1. Al3LaNi (space group I4mm, No. 107): PET-OMat-S (machine-learned potential) lowest optical phonon at the zone centre (negative if imaginary) 99.16 cm⁻¹
2. HgMg3STe3 (space group Pmm2, No. 25), -1% [100] uniaxial strain: DFT (PBE) hole mass (harmonic mean over directions) 0.325 m_e
3. Mn2SeTe (space group P-6m2, No. 187), -2.4% [0001] uniaxial strain: AM05 (remark: doubtful) density of states within about 0.2 eV of the Fermi level 0.282 states/eV per atom
4. CdS5Zn4 (space group R3m, No. 160): DFT (PBE) volume 21.4 Å³/atom
5. CoNi2PdSi8 (space group Cm, No. 8): DFT-LDA calculated band gap 0.00 eV
6. MgMnN3Zn (space group Cc, No. 9), non-spin-polarized: DFT (r2SCAN) (remark: doubtful: it includes the strain energy of another functional's geometry) energy relative to the ferromagnetic start 660.4 meV per Mn atom
7. OSeZr (space group F-43m, No. 216): MACE-MPA-0 (machine-learned potential) lowest optical phonon at the zone centre (negative if imaginary) -205.2 cm⁻¹
8. LiMn2NaO4 (space group P2, No. 3), uniaxially strained by -3% along [001], zero transverse strain: DFT (PBEsol) net moment 0.00 μB/atom
9. AlAsBN (space group R3m, No. 160), under biaxial strain of -2.25% in the (10-10) plane: DFT (PBEsol) lattice constant a 3.254 Å, lattice constant c 15.89 Å, density 4.404 g/cm³, mean distance to the nearest neighbour 1.771 Å, shortest distance from B to its first shell of neighbours 1.567 Å, longest distance from B to its first shell of neighbours 1.567 Å
10. tungsten trisulfide (space group Pm-3m, No. 221), under biaxial strain of +3% in the (001) plane: DFT (r2SCAN) density 4.364 g/cm³, mean distance to the nearest neighbour 2.355 Å, shortest distance from S to its first shell of neighbours 2.306 Å, longest distance from S to its first shell of neighbours 2.403 Å, strain normal to the (001) plane -1.149 %
11. MgGeN2 (space group P3m1), +6.75% shear strain between [1-100] and [0001]: DFT (r2SCAN) energy relative to the unstrained cell 10.36 meV/atom, shear stress 4.129 GPa
12. PZT 50/50 (space group P4mm, No. 99): DFT (PBE) static permittivity 154.0; vs experimental value: PbZr0.5Ti0.5O3 (tetragonal perovskite, mainly c-axis oriented, slight rhombohedral content, P4mm): static permittivity = 250 (film, along c, 300 K, LCR meter)
13. hexagonal close-packed germanium: DFT (PBEsol) (remark: doubtful) mean Fermi velocity 14.65 10⁵ m/s, energy relative to the Pm-3m structure 65.80 meV/atom
14. CoPt (space group Pm-3m): r²SCAN+rVV10 net moment 1.23 μB/atom; vs experimental value: CoPt (CuAu type, P4/mmm): saturation moment per atom = 1 μB (0 K, ordered state)
15. 10H-ZnS (space group P63mc), +1.6% biaxial strain in the (0001) plane: DFT (r2SCAN) lattice constant a 3.870 Å, lattice constant c 30.84 Å, density 4.045 g/cm³, mean distance to the nearest neighbour 2.338 Å, shortest distance from S to its first shell of neighbours 2.337 Å, longest distance from S to its first shell of neighbours 2.357 Å; vs experimental value: unstrained ZnS (6H, P63mc): density = 4.099 g/cm³; unstrained ZnS (wurtzite 10H, P63mc): a = 3.824, c = 31.2 Å
16. La2Ge (space group P63/mmc): PET-OMat-S (machine-learned potential) elastic constant C44 27.84 GPa